Calculated properties

* pilsenite (Bi4Te3) (R-3m): LDA cell volume per atom 32.9 Å3/atom [observed: volume = 34.22 Å³/atom (diffraction)]
* Cd2 Mn1 Te4 Zn1 (#8), +1% uniaxial strain parallel to [100]: SevenNet-0+D3(BJ) (machine-learned potential) cell volume per atom 31.8 Å3/atom
* Co11 Mo2 Ni1 Ta2 (#38), (001) biaxial strain, ε = -2.25%: MACE-MPA-0 (machine-learned potential) cell volume per atom 11.6 Å3/atom
* Mo2 S10 Sn3 (#12), -2.4% uniaxial strain parallel to [010]: rev-vdW-DF2 cell volume per atom 21.1 Å3/atom